crystal & space group & case & theory & remark & compression modulus [GPa] & expt. \\
\hline
LiReO₄ & I4₁cd, No. 110 & - & DFT-r2SCAN & - & 30 & - \\
Mn₂N & P6₃/mmc, No. 194 & - & HISS & - & 279 & - \\
LaSbS & P4/nmm, No. 129 & - & PET-MAD-S 1.6 (machine-learned potential) & - & 71 & - \\
NaYbSe₂ & P6₃/mmc, No. 194 & - & PET-OMat-S (machine-learned potential) & - & 41 & - \\
BaSCl & C2/m, No. 12 & - & DFT (LDA) & - & 36 & - \\
C₁₀H₈BCl₂N₂ & P1̄, No. 2 & - & rVV10 & - & 15 & - \\
Mg4ZnS5 & R-3m & - & PET-MAD-S 1.6 (machine-learned potential) & - & 84 & - \\
Sn₂Ge₃C & Cm, No. 8 & - & SevenNet-0 (machine-learned potential) & doubtful: it relaxed to a cell whose proportions differ from the given one's by over 8% & 58 & - \\
MgSn2PbTe4 & P2/m & on the lattice of MgSn2CdTe4 & PET-MAD-S 1.6 (machine-learned potential) & - & 51 & - \\
Y₄Au₃Zn & P4/mmm, No. 123 & - & PET-OMAD-S (machine-learned potential) & - & 80 & - \\
C₈H₆Se₂ & P2₁/c, No. 14 & - & HSE06+D3(BJ) & - & 11 & - \\
SbB₃N₄ & Cm, No. 8 & - & PET-OMat-S (machine-learned potential) & - & 141 & - \\
pyrite-type SiO₂ & Pa3̄, No. 205 & - & DFT-r2SCAN & - & 351 & SiO2 (rutile type, P42/mnm): bulk modulus 313 GPa (single crystal, single-crystal XRD compression) \\
ScSiS₃ & P3̄1m, No. 162 & - & HSE06+D3 & - & 27 & - \\
Co₁₁Si₅ & Pm3̄m, No. 221 & - & DFT-r2SCAN & - & 217 & - \\
Hf₄Zn₂Ga₅ & P2/m, No. 10 & - & SevenNet-l3i5 (machine-learned potential) & - & 107 & - \\